Simulation summary

B3PW91 run on CsTl2InCl6 (R3, No. 146) finished: theoretical smallest direct gap = 5.124 eV
GW (G0W0@HSE06) run on BaSnBiTaO6 (Cm, No. 8) finished: theoretical smallest direct gap = 4.202 eV
DSH run on beta-Cu2HgI4 (I-42m) finished: theoretical smallest direct gap = 2.812 eV; vs lab value: Cu2HgI4 (I-42m): band gap 1.96 eV (film, optical measurement)
HSE06+D3(BJ) run on InGa2Te2Se (Cm, No. 8), +3% biaxial strain in the (001) plane, other dimensions held finished: theoretical smallest direct gap = 1.631 eV
hybrid DFT (HSE06) run on Cu2O (Pn-3m), +3% biaxial strain in the (110) plane finished: theoretical smallest direct gap = 1.892 eV; vs lab value: unstrained Cu2O (Pn-3m): band gap 2.1 eV (direct)
hybrid DFT (HSE06) run on zinc-blende CdS (F-43m), +2.4% uniaxial strain along [111], other dimensions held finished: theoretical smallest direct gap = 1.702 eV; vs lab value: unstrained CdS (sphalerite, F-43m): band gap 2.42 eV (298 K)
SCAN0 run on GaN (P42/mnm) finished: theoretical smallest direct gap = 4.074 eV; vs lab value: GaN (wurtzite, P63mc): band gap 3.4 eV (optical)
CAM-B3LYP run on luzonite Ga3AlAs4 (P-43m) finished: theoretical smallest direct gap = 3.919 eV; vs lab value: Ga0.75Al0.25As (alloy, F-43m): band gap 1.81 eV (film, 300 K, direct, reflectivity)
hybrid DFT (HSE06) run on rhombohedral BaTiO3 finished: theoretical smallest direct gap = 4.132 eV; vs lab value: BaTiO3 (tetragonal, P4mm): smallest direct gap 3.13 eV (single crystal, 298 K, from k^2 extrapolation, optical absorption edge)
DFT (LDA) run on Cs2LiAlCl6 (Fm-3m, No. 225) finished: theoretical smallest direct gap = 3.701 eV
CAM-B3LYP run on θ-Al2O3 (C2/m), +2% biaxial strain in the (001) plane, other dimensions held finished: theoretical smallest direct gap = 9.845 eV; vs lab value: unstrained Al2O3 (corundum (alpha), R-3c): optical gap 8.8 eV (300 K, optical spectroscopy)
DSH run on BiSbOS2 (Ima2) finished: theoretical smallest direct gap = 1.846 eV